Simulation summary

| formula | symmetry | system | functional | remark | result | experiment |
|---|---|---|---|---|---|---|
| SiO₂ | - | (0001)-oriented slab, about 9 Å thick, with Se for the outermost O | revTPSS | - | calculated band-gap energy 2.7 eV | - |
| Ti₂NbN₃ (001) | I4/mmm, No. 139 | 12.8 Å film | rVV10 | - | E_vac − E_F 3.5 eV | - |
| Si₂SnGe (110) | P4/mmm, No. 123 | 8.2 Å film | PBEsol | - | E_vac − E_F 4.4 eV | - |
| LiSbO2 | P4mm | sheet, 3 layers | PBE0@PBE | - | calculated E_g (direct) 3.527 eV | - |
| Sn2GeSi3C6 | P-62m | - | HSE06 | doubtful: it includes the strain energy of another functional's geometry | mixing enthalpy with respect to P6̄m2 GeSiC₂ and P6̄m2 SnSiC₂ -27.26 meV/atom | - |
| zinc-blende GeC | F-43m | - | LDA | - | shear modulus (VRH average) 156.6 GPa; aggregate Young's modulus Y (VRH) 372.6 GPa; mixing energy relative to Ge and C in the Fd3̄m structure 388.3 meV/atom; ν_VRH 0.190; longitudinal sound velocity v_l (polycrystalline) 8.264 km s⁻¹; shear sound speed (polycrystalline) 5.115 km s⁻¹ | - |
| pyrite-type GeO₂ (001) | - | 4.8 Å film | HSE06@PBE | - | ionization energy 8.8 eV | - |
| ZrMoWN3 | Cmc21 | - | BLYP | doubtful: it includes the strain energy of another functional's geometry | mixing enthalpy with respect to Cmc21 ZrMo₂N₃ and Cmc21 ZrW₂N₃ -0.768 meV/atom | - |
| WMo₃Se₈ | P6̄m2, No. 187 | - | PBE+D3(BJ) | - | cell length a 3.279 Å; cell parameter along the c axis 25.50 Å | - |
| TiGe₂O₆ (001) | C2, No. 5 | 17.6 Å film | CHGNet 0.3.0 (machine-learned potential) | - | surface energy γ 0.3 J/m2 | - |
| SnSi5Ge5C | Pm | - | PBEsol | doubtful: it includes the strain energy of another functional's geometry | mixing enthalpy with respect to Pm SnSi₅Ge₆ and Pm SnSi₅C₆ 164.8 meV/atom | - |
| Ag3PO4 | P-43n | - | PBEsol | - | E_f -1.1 eV atom⁻¹ | formation enthalpy = -988.31 kJ/mol |
| TiMoS4 | P-6m2 | In substituting for Mo, 1 in 4 | SCAN | - | DOS within ~0.4 eV of E_F 0.518 states/eV per atom | - |
| Al2O3 | R3m | - | rigid-ion Morse (force field) | - | cell volume per atom 9 Å3/atom | Al2O3 (R-3c): volume = 8.50 Å³/atom (diffraction) |
| RuNiAl₂ (110) | P4/mmm, No. 123 | 8.4 Å film | r2SCAN | - | calculated band-gap energy 0.0 eV | - |
| 4H-PbI₂ | - | ultrathin sheet, 1 layer | LDA | - | conduction band minimum below the vacuum level 4.2 eV | - |